First-principles data

With hybrid DFT (HSE06), we obtain for the (001) surface of BaPt4In6 (space group I-42m) (14.9 Å film) a calculated band gap of 0.00 eV.
Calculations on tetragonal Y3Pd2Al (space group #123) with SevenNet-l3i5 (machine-learned potential) yield a shear modulus (Hill average) of 18.15 GPa, a Young's modulus (Hill average) of 50.65 GPa, an elastic constant C11 of 109.4 GPa, an elastic constant C12 of 64.11 GPa, an elastic constant C13 of 68.94 GPa and an elastic constant C33 of 103.0 GPa.
With mBEEF, we obtain for the (10-10) surface of MgVN2 (space group R-3m) (5.0 Å film) a work function of 3.81 eV.
With hybrid DFT (HSE06), we obtain for the (11-20) hexagonal TaNb3C2N2 surface (space group #187) (thickness t = 6.0 Å) (remark: doubtful: it includes the strain energy of another functional's geometry) a surface energy of 3.12 J/m2.
With r²SCAN+rVV10, we obtain for a neutral C interstitial in Sc2TeSe (space group P-6m2) (48-atom cell, from the pure elements) a formation energy of 1.83 eV.
Calculations on monoclinic MgCdHf2Ti2O10 (space group #8) with hybrid DFT (HSE06) (remark: doubtful: it includes the strain energy of another functional's geometry) yield an energy of mixing from MgHfTiO5 and CdHfTiO5 in the Cmc21 structure of 4.152 meV/atom.
Calculations on cubic LaYAgAl (space group #216) with DFT-PBEsol yield a bulk modulus of 61 GPa.
With r²SCAN+SOC, we obtain for the (010) monoclinic Sc3In2Se6 surface (space group #12) (thickness t = 11.5 Å) a density of states within about 0.2 eV of the Fermi level of 0.244 states/eV per atom.
Calculations on monoclinic Hf6ZrCN6 (space group #8) with r²SCAN+SOC yield a density of states within about 0.4 eV of the Fermi level of 0.266 states/eV per atom.
With hybrid DFT (HSE06), we obtain for the (11-20) trigonal Zr4CSb2As surface (space group #164) (thickness t = 7.2 Å) a calculated band gap of 0.00 eV.
With HSEsol, we obtain for the (101) tetragonal lanthanum oxybromide surface (space group #129) (thickness t = 14.3 Å) a calculated smallest direct gap of 4.099 eV. Experimentally, bulk LaOBr (P4/nmm) has an optical gap of 5.35 eV (powder, diffuse reflectance edge).
With HSEsol, we obtain for a sheet of CaCdI4 (space group C2/m) (2 layers) an electron affinity of 3.85 eV.